Calculated properties

InAl4P5 in R3m, +0.5% biaxial strain in the (0001) plane
functional: DFT-PBEsol
lowest Γ-point phonon frequency excluding acoustic modes (imaginary reported as negative): 49.21 1/cm

Nb3Ru4Ir in I4/mmm, tetragonal
functional: hybrid DFT (HSE06)
lowest Γ-point phonon frequency excluding acoustic modes (imaginary reported as negative): 91.90 1/cm

BiFeB2O6 in R-3, rhombohedral, keeping the YFeB2O6 lattice
functional: PET-OMat-S (machine-learned potential)
lowest Γ-point phonon frequency excluding acoustic modes (imaginary reported as negative): 115.5 1/cm

Ba2GaO3Cl in P4/nmm, tetragonal
functional: MACE-MPA-0 (machine-learned potential)
lowest Γ-point phonon frequency excluding acoustic modes (imaginary reported as negative): 42.28 1/cm

HgSnSbBi in R3m, rhombohedral
functional: DFT-PBEsol
lowest Γ-point phonon frequency excluding acoustic modes (imaginary reported as negative): 21.39 1/cm

WGe2 in I4/mmm
functional: optB88-vdW
lowest Γ-point phonon frequency excluding acoustic modes (imaginary reported as negative): 153.5 1/cm

Cd2AgZn in P4mm, tetragonal
functional: DFT-PBEsol
lowest Γ-point phonon frequency excluding acoustic modes (imaginary reported as negative): 67.94 1/cm

W2CoIr3 in R-3m, rhombohedral, keeping the Nb2CoIr3 lattice
functional: hybrid DFT (HSE06)
lowest Γ-point phonon frequency excluding acoustic modes (imaginary reported as negative): -107.0 1/cm

Au5Sn in R32
functional: DFT (r2SCAN)
lowest Γ-point phonon frequency excluding acoustic modes (imaginary reported as negative): 33.77 1/cm

InAu2Sb in Pmmm, orthorhombic
functional: SevenNet-l3i5 (machine-learned potential)
lowest Γ-point phonon frequency excluding acoustic modes (imaginary reported as negative): 14.31 1/cm

MgZn2Se3 in Pmn2_1, orthorhombic
functional: DFT (r2SCAN)
lowest Γ-point phonon frequency excluding acoustic modes (imaginary reported as negative): 44.05 1/cm
isotropic average of the lattice thermal conductivity tensor at room temperature: 12.09 W/m·K
directionally averaged lattice thermal conductivity at room temperature without isotope scattering: 12.69 W/m·K
expt.: MgZn2Se3 (alloy, P63mc): thermal conductivity 2.287 W/(m K) (295 K, photopyroelectric calorimetry)

Al2HfN2 in R-3m, rhombohedral, keeping the Sc2HfN2 lattice
functional: HSE06+D3(BJ)
lowest Γ-point phonon frequency excluding acoustic modes (imaginary reported as negative): 106.7 1/cm

MgZnCdSnSe4 in I-4, tetragonal
functional: MACE-MPA-0 (machine-learned potential)
lowest Γ-point phonon frequency excluding acoustic modes (imaginary reported as negative): 33.46 1/cm

Zr2As in I4/mmm, tetragonal, +2% strain along the [001] axis, no transverse cell relaxation
functional: DFT-PBEsol
lowest Γ-point phonon frequency excluding acoustic modes (imaginary reported as negative): 95.02 1/cm

cubic perovskite rubidium tantalate
functional: DFT-PBEsol
remark: doubtful: two programs disagree under PBEsol
lowest Γ-point phonon frequency excluding acoustic modes (imaginary reported as negative): -98.61 1/cm

γ-CsPbI3 in Pnma, -1.6% uniaxial strain along [100]
functional: DFT (r2SCAN)
lowest Γ-point phonon frequency excluding acoustic modes (imaginary reported as negative): 16.78 1/cm

Ca2NiAuIn4 in Amm2
functional: MACE-MPA-0 (machine-learned potential)
lowest Γ-point phonon frequency excluding acoustic modes (imaginary reported as negative): 57.69 1/cm

V5Pd in Cmmm, orthorhombic
functional: HSE03
lowest Γ-point phonon frequency excluding acoustic modes (imaginary reported as negative): 148.6 1/cm

BaCu2SiSe2Te2 in C2
functional: hybrid DFT (HSE06)
lowest Γ-point phonon frequency excluding acoustic modes (imaginary reported as negative): 38.19 1/cm

Ti3TaC in Pm-3m, cubic
functional: hybrid DFT (HSE06)
lowest Γ-point phonon frequency excluding acoustic modes (imaginary reported as negative): 99.80 1/cm

LaAgN in P4/nmm, tetragonal
functional: PET-MAD-S 1.6 (machine-learned potential)
lowest Γ-point phonon frequency excluding acoustic modes (imaginary reported as negative): 70.25 1/cm

FrBe2BO3F2 in R32, rhombohedral
functional: DFT-PBEsol
lowest Γ-point phonon frequency excluding acoustic modes (imaginary reported as negative): 61.87 1/cm
ε_∞ (isotropic average): 2.420
polarization-averaged long-wavelength refractive index: 1.556
refractive index difference n_e − n_o: -0.063

Zr2MnVPt4 in Cmmm, orthorhombic
functional: DFT (r2SCAN)
lowest Γ-point phonon frequency excluding acoustic modes (imaginary reported as negative): 79.59 1/cm

ZrAl3-type Pd3In in I4/mmm, +1% biaxial strain in the (100) plane
functional: PET-MAD-S 1.6 (machine-learned potential)
lowest Γ-point phonon frequency excluding acoustic modes (imaginary reported as negative): 86.04 1/cm

Ca2Ag2Al in Immm, orthorhombic
functional: PET-OMAD-S (machine-learned potential)
lowest Γ-point phonon frequency excluding acoustic modes (imaginary reported as negative): 81.63 1/cm

YPd2Al3 in P6/mmm, hexagonal
functional: hybrid DFT (HSE06)
lowest Γ-point phonon frequency excluding acoustic modes (imaginary reported as negative): 126.1 1/cm

Ca2PF in Pmmn, orthorhombic, +3% (001) biaxial strain, out-of-plane dimension fixed
functional: hybrid DFT (HSE06)
lowest Γ-point phonon frequency excluding acoustic modes (imaginary reported as negative): 82.61 1/cm

MgPt2Al in I4/mmm, tetragonal
functional: DFT (r2SCAN)
lowest Γ-point phonon frequency excluding acoustic modes (imaginary reported as negative): 70.77 1/cm

InAl5N4P2 in R3, rhombohedral
functional: DFT-PBEsol
lowest Γ-point phonon frequency excluding acoustic modes (imaginary reported as negative): 119.9 1/cm

LaFe2SiP in I4mm, tetragonal
functional: HISS
lowest Γ-point phonon frequency excluding acoustic modes (imaginary reported as negative): 151.5 1/cm

zinc metavanadate in Amm2, orthorhombic, under 2 GPa pressure
functional: DFT-PBEsol
lowest Γ-point phonon frequency excluding acoustic modes (imaginary reported as negative): 14.97 1/cm
ε_∞ (isotropic average): 4.170
polarization-averaged long-wavelength refractive index: 2.042

FeCd2Ag in P4/mmm
functional: MACE-MPA-0 (machine-learned potential)
lowest Γ-point phonon frequency excluding acoustic modes (imaginary reported as negative): 65.48 1/cm